Calculated properties

We ran DD-RSH-CAM on trigonal GaNaSbH [P3m1, trigonal] and found that its calculated smallest direct gap is 1.840 eV.
When rhombohedral ordered Cd₀.₂₅Hg₀.₂₅Zn₀.₅S [R3m, rhombohedral] (-3% uniaxial strain parallel to [112̄0]) is calculated with r2SCAN meta-GGA, the calculated smallest direct gap is 0.952 eV.
When orthorhombic CdCu₂SiS₂Se₂ [Fmm2, orthorhombic] is calculated with HSE06 hybrid DFT, the calculated band gap is 1.9 eV.
We ran r2SCAN meta-GGA on MgHg3S4 [C2/m] and found that its volume is 22 Å³ per atom.
We ran r2SCAN meta-GGA on orthorhombic AgW₅ [Cmmm, orthorhombic] and found that its longest distance from W to its first shell of neighbours is 3.255 Å.
We ran DFT (PBEsol) on Hf2TiS5Se [Cm] (remark: doubtful: it includes the strain energy of another functional's geometry) and found that its formation energy is -1.5 eV per atom.
When tetragonal Co₄MoTi₅ [P4/mmm, tetragonal] (-0.75% (110) biaxial strain) is calculated with r2SCAN meta-GGA, the lattice constant a is 3.030 Å, the lattice constant c is 14.54 Å, the density is 7.105 g/cm³, the mean distance to the nearest neighbour is 2.558 Å, the shortest distance from Co to its first shell of neighbours is 2.516 Å and the longest distance from Co to its first shell of neighbours is 3.091 Å.
We ran r2SCAN meta-GGA on tetragonal Y₂AsN [P4/mmm, tetragonal] and found that its calculated band gap is 0.0 eV.
When orthorhombic Ga₂InNAs₂ [Imm2, orthorhombic] is calculated with r²SCAN+SOC, the formation energy is -0.2 eV per atom.
We ran r2SCAN meta-GGA on ZrS [Cmcm] and found that its volume is 18 Å³ per atom. In the lab, ZrS (P4/nmm) shows a volume of 19.88 Å³/atom (diffraction).
When A15 Nb₃Si [Pm3̄n, cubic] (+2% (001) biaxial strain) is calculated with PET-OMAD-S (machine-learned potential), the volume is 17 Å³ per atom. When unstrained Nb3Si (Pm-3m) is measured, the volume is 18.79 Å³/atom (diffraction).
We ran SCAN+rVV10 on α-SnS [Pnma, orthorhombic] ([010] axis strained by -2.25%, remaining dimensions unchanged) and found that its calculated band gap is 0.7 eV. In experiments on unstrained SnS (Pnma), the band gap is 1.07 eV.
We ran HSE06 hybrid DFT on monoclinic ordered Cu₂ZnSnSe₀.₅S₃.₅ [Pm, monoclinic] (remark: doubtful: it includes the strain energy of another functional's geometry) and found that its energy of mixing from Cu2ZnSnS4 and Cu2ZnSnSe4 in the Pmn21 structure is 3.609 meV/atom.
We ran BEEF-vdW on Cs2AgAuTe2 [P-6m2] (+1% uniaxial strain along [0001], other dimensions held) and found that its energy relative to the unstrained cell is 0.294 meV/atom and its uniaxial stress, positive in tension is 0.271 GPa.
We ran SevenNet-l3i5 (machine-learned potential) on orthorhombic TlNb₈ [Fmmm, orthorhombic] (remark: without LO-TO splitting) and found that its highest zone-center phonon is 195 cm⁻¹.
When zeta′-SnAu₅ (+1.5% uniaxial strain parallel to [0001]) is calculated with HISS, the density of states within about 0.2 eV of the Fermi level is 0.190 states/eV per atom.
We ran r2SCAN meta-GGA on trigonal ordered Hg₀.₅Zn₀.₅Se [P3m1, trigonal] and found that its lowest optical phonon at the zone centre (negative if imaginary) is 16.50 cm⁻¹.
When tetragonal Ru₃Ti₂Hf [P4/mmm, tetragonal] is calculated with DFT (PBEsol), the lowest optical phonon at the zone centre (negative if imaginary) is 91.49 cm⁻¹.
When C54-TiSi₂ (+2% (010) biaxial strain) is calculated with HISS, the calculated band gap is 0.0 eV. When unstrained TiSi2 (face-centred orthorhombic, Fddd) is measured, the band gap is 0 eV (a metal, no gap).
We ran r2SCAN meta-GGA on trigonal GeSi₁₀C [P3m1, trigonal] (-3% (0001) biaxial strain) and found that its lattice constant a is 3.639 Å, its lattice constant c is 18.68 Å, its density is 2.834 g/cm³, its mean distance to the nearest neighbour is 2.212 Å, its shortest distance from C to its first shell of neighbours is 1.913 Å and its longest distance from C to its first shell of neighbours is 1.913 Å.
We ran PET-OMat-S (machine-learned potential) on tetragonal Cu₃Pt₂Mo₃ [P4̄m2, tetragonal] and found that its lowest optical phonon at the zone centre (negative if imaginary) is 88.69 cm⁻¹.
We ran DFT (PBEsol) on monoclinic Zn₂MgSTeSe [C2, monoclinic] and found that its transverse speed of sound in a polycrystal is 2.223 km/s and its elastic Debye temperature is 256.3 K.
When LuRu2 [Fd-3m] is calculated with SevenNet-l3i5 (machine-learned potential), the bulk modulus is 170 GPa.
When BaAg4As2 [R-3m] is calculated with r2SCAN meta-GGA (remark: without LO-TO splitting), the highest zone-center phonon is 161 cm⁻¹.
We ran HSE06 hybrid DFT on orthorhombic Ru₃CuNi₂Pt₂ [Fmmm, orthorhombic] (+2% (001) biaxial strain) and found that its calculated band gap is 0.0 eV.
When trigonal Pt₂Ru [P3̄m1, trigonal] is calculated with DFT (PBEsol) (remark: without LO-TO splitting), the highest zone-center phonon is 212 cm⁻¹.
When rhombohedral SnPb₃S₄ [R3̄m, rhombohedral] is calculated with r2SCAN meta-GGA, the lowest optical phonon at the zone centre (negative if imaginary) is -39.57 cm⁻¹.
When InSbSeTe2 [C2/m] is calculated with rVV10, the volume is 32 Å³ per atom.
We ran r2SCAN meta-GGA on Y3Sc2AlN6 [Cmmm] and found that its calculated smallest direct gap is 0.757 eV.
We ran optPBE-vdW on tetragonal AlZr₂Y [P4/mmm, tetragonal] (same cell size and shape as ScZr₂Al) (remark: without LO-TO splitting) and found that its highest zone-center phonon is 256 cm⁻¹.
When Ca2ThTe3S [Amm2] is calculated with r²SCAN+D3(BJ)-ATM, the formation energy is -1.9 eV per atom.
We ran PET-OMAD-S (machine-learned potential) on monoclinic Ga₆AsP₂Sb₃ [C2/m, monoclinic] and found that its shear modulus (Hill average) is 23.45 GPa, its Young's modulus (Hill average) is 63.09 GPa, its Poisson's ratio (Hill average) is 0.345, its longitudinal speed of sound in a polycrystal is 3.961 km/s, its transverse speed of sound in a polycrystal is 1.925 km/s and its elastic Debye temperature is 236.7 K.